Formula; Symmetry; Case; measured; Method; Remark; Result
MgMoF6; #163; +1.6% (0001) biaxial strain, out-of-plane dimension fixed; -; r²SCAN; -; "largest single-site spin moment (m_max) 1.291 Bohr magnetons; elastic strain energy 1.349 meV/atom; average in-plane stress (tensile positive) 1.016 GPa"
Nd2O3; #164; -; ordered moment = 1.87 μB (trigonal A-type, ceramic, for Nd, 0.28 K, neutron powder diffraction); r²SCAN; doubtful: the cell isn't fully relaxed; largest single-site spin moment (m_max) 2.703 Bohr magnetons
Sr3HfTiMnO9; #156; same cell size and shape as Ba3HfTiMnO9; -; DD-r2SCANH; -; largest single-site spin moment (m_max) 2.955 Bohr magnetons
C14H22CuN4; #2; at a pressure of 0.5 GPa; -; r2SCAN+D3(BJ); -; largest single-site spin moment (m_max) 0.614 Bohr magnetons
NdBiTe; P4/nmm; -; -; PBEsol+U+SOC; -; "largest single-site spin moment (m_max) 2.831 Bohr magnetons; maximum magnitude of the site-projected orbital moment 3.418 Bohr magnetons"
Cr2Al; #164; magnetic configuration: parallel; Cr2Al (I4/mmm): ordered moment = 0.95 μB (for Cr); LDA; -; largest single-site spin moment (m_max) 0.000 Bohr magnetons
alpha-Sr2VO4; -; +0.75% (001) biaxial strain; -; HSE; -; largest single-site spin moment (m_max) 1.032 Bohr magnetons
Cu2CoSiSe4; Pmn21; -; -; HSE; not the ground state; largest single-site spin moment (m_max) 2.462 Bohr magnetons
Na6CrFeSi2C2O14; #6; -; -; GGA-PBEsol; not the ground state; largest single-site spin moment (m_max) 3.848 Bohr magnetons
CrIr5; Cmmm; spins parallel; -; r²SCAN; -; largest single-site spin moment (m_max) 2.540 Bohr magnetons
Li3CrH6; #12; -; -; PBEsol+SOC; -; "largest single-site spin moment (m_max) 2.812 Bohr magnetons; maximum magnitude of the site-projected orbital moment 0.014 Bohr magnetons"
BiGa2FeO6; #146; same cell size and shape as BiIn2FeO6; -; PBEsol+SOC; -; "largest single-site spin moment (m_max) 3.918 Bohr magnetons; maximum magnitude of the site-projected orbital moment 0.024 Bohr magnetons"
Ti2FeN; P63/mmc; -; -; HSE12s; -; largest single-site spin moment (m_max) 2.671 Bohr magnetons
Rb2NaMnH6; #164; -; -; AM05; -; largest single-site spin moment (m_max) 2.082 Bohr magnetons
Cu2MnSbS4; #42; 120° spin spiral; -; HSE; -; largest single-site spin moment (m_max) 4.236 Bohr magnetons
CrNi6Al; #123; same cell size and shape as CrNi6Sn; -; MS0; doubtful: a control may not isolate what it is meant to, or may not be quite as described; largest single-site spin moment (m_max) 2.555 Bohr magnetons